DFT results

Compound	Space group	Case	lab value	Theory	Remark	Result
RbClO₄	I4₁/amd	-	RbClO4 (Pnma): density 3.01 g/cm³	HSE	-	calculated lowest direct bandgap 7.58 eV; calculated density 2.98 g/cc; energy above the convex hull of competing phases 69 meV atom⁻¹
TaNb4Se4	I4/m	-	-	r²SCAN+rVV10	-	heat of formation -0.79 eV atom⁻¹
LiCuNb₂S₄	Pmma	-	-	r²SCAN+rVV10	-	heat of formation -1.21 eV atom⁻¹
GdS	Fm3̄m	-	-	r²SCAN	-	largest atomic magnetic moment 7.03 Bohr magnetons; volume magnetization μ_0M 0.00 T; magnitude of the spin polarisation P at the Fermi energy 0.0 %; E(lowest non-FM order) − E(FM) -52 meV per magnetic atom
FeTiO3	Cc	-	FeTiO3 (R-3): volume 10.53 Å³/atom (diffraction)	r²SCANh	-	volume per atom 10.3 Å3/atom
TlAlTe₂	I4̄2d	-	-	r²SCAN+rVV10	-	net magnetic moment μ 0.00 μB/atom
LiGa₂IBr₆	P2₁	-	-	r²SCAN+rVV10	-	elastic shear modulus 4.7 GPa; Young's modulus 12 GPa
TlTbP2Se6	P21	-	-	HSE06+D3	4f levels left out	calculated lowest direct bandgap 2.22 eV
RbPbCl₃	Pnma	-	-	GGA-PBEsol	-	net magnetic moment μ 0.00 μB/atom
Cs₂CaGe₄	R3	-	-	HSE	-	calculated lowest direct bandgap 1.87 eV; calculated density 3.87 g/cc; energy above the convex hull of competing phases 83 meV atom⁻¹
NaBaBi	P-62m	-	volume 36.16 Å³/atom (diffraction)	HSEsol	-	volume per atom 35.9 Å3/atom
SrMnIrO₆	P3̄1c	-	-	r²SCAN	-	volume per atom 13.3 Å3/atom
K3As	R3m	-	K3As (P63/mmc): volume 36.99 Å³/atom (diffraction)	HSE	-	volume per atom 44.4 Å3/atom
NaO	P-62m	-	-	GGA-PBE	-	calculated bandgap 1.82 eV
IrTe₂Br	Cmcm	-	-	optB86b-vdW	-	heat of formation -0.20 eV atom⁻¹
Na5(BF4)2F3	P3	-	-	r²SCAN	-	heat of formation -3.00 eV atom⁻¹
LiYTe₂	P3̄m1	-	-	r²SCAN+rVV10	-	heat of formation -1.53 eV atom⁻¹
SrZnOS	P6₃mc	-	-	r²SCAN+rVV10	-	heat of formation -2.08 eV atom⁻¹
Cs₃Cu₃As₂	R3̄m	-	-	GGA-PBE	-	heat of formation -0.28 eV atom⁻¹
LuCr2Ga4	I4/mmm	-	-	r²SCAN	-	heat of formation -0.31 eV atom⁻¹
Tb₃Ta₂B₁₀	C2/m	treated as non-magnetic	-	GGA-PBE	-	calculated density 9.71 g/cc; DOS at E_F 0.14 per eV per atom
LuBiO4	P2/c	-	-	GGA-PBE	-	incompressibility 117 GPa
UCoSbAs	P4/nmm	-	-	the learned potential PET-OMATPES, at its own relaxed structure and not DFT's	-	MLIP-relaxed volume 20.18 Å3/atom; E_f (MLIP energies, MLIP-relaxed geometries) -0.604 eV atom⁻¹; ΔE_MLIP vs. competing phases (all phases MLIP-relaxed) 42 meV atom⁻¹
FeTaV₂O₈	Imm2	-	-	r²SCAN+U	-	calculated lowest direct bandgap 0.72 eV
beta-MnSe	-	-	-	r²SCAN+rVV10	-	elastic shear modulus 14 GPa; Young's modulus 39 GPa
Rb₂HgF₄	P4/mmm	-	-	r²SCAN	-	volume per atom 18.2 Å3/atom
SrRh₄P₃	P4/mmm	-	-	r²SCAN	-	elastic shear modulus 63 GPa; Young's modulus 162 GPa
Zr₆CoSb₂	P6̄2m	-	-	GGA-PBE	-	net magnetic moment μ 0.00 μB/atom
YIrSn	P6̄2m	-	-	r²SCAN+rVV10	-	calculated density 10.62 g/cc; cohesive energy per atom 6.06 eV atom⁻¹; DOS at E_F 0.642 per eV per atom
SrCo2TeO6	P-31c	-	-	r²SCAN+U	-	largest atomic magnetic moment 2.58 Bohr magnetons; volume magnetization μ_0M 0.00 T; E(lowest non-FM order) − E(FM) -2 meV per magnetic atom
K₂Tl₄Cu₃Cl₁₀	Pmm2	-	-	r²SCAN	the magnetic order is undecided	net magnetic moment μ 0.05 μB/atom
CsRbSe	Pnma	-	-	r²SCAN+rVV10	-	heat of formation -1.31 eV atom⁻¹